[r²SCAN] Pt₂Er [Fd-3m]: cell volume per atom = 18.3 Å^3/atom; vs experiment: volume = 18.11 Å³/atom (diffraction)
[HSEsol] La4Ni3O10 [Cmce]: formation energy = -2.68 eV atom⁻¹
[revPBE+D3] thortveitite-type manganese pyrophosphate (remark: D3 may have made this false; in its own antiferromagnetic order): magnetization M = 0.00 μB/atom
[PBE] Cu2MnIn [Fm-3m]: lattice parameter along the a axis = 6.204 Å; vs experiment: a = 6.21 Å (L2_1 Heusler)
[BLYP] zirconium tin carbide MAX phase [P6₃/mmc]: cell volume per atom = 18.9 Å^3/atom
[RPA] rock salt titanium nitride [Fm-3m], on the r2SCAN structure: binding energy per atom relative to free atoms = 6.45 eV atom⁻¹; vs experiment: cohesive energy = 305 kcal/mol, or 6.61 eV per atom
[LAK] spinel zinc gallate: modulus of elasticity in shear (isotropic) = 89.7 GPa, polycrystalline Young's modulus E = 233 GPa, isotropic Poisson's ratio = 0.298, elastic stiffness c11 = 259 GPa, elastic stiffness c12 = 159 GPa, elastic stiffness c13 = 159 GPa; vs experiment: Young's modulus = 227 GPa (polycrystal)
[RPBE] ZB indium phosphide: elastic stiffness c33 = 81.5 GPa, elastic stiffness c44 = 40.1 GPa, elastic stiffness c66 = 40.1 GPa; vs experiment: C44 = 45.6 GPa (zincblende, 300 K)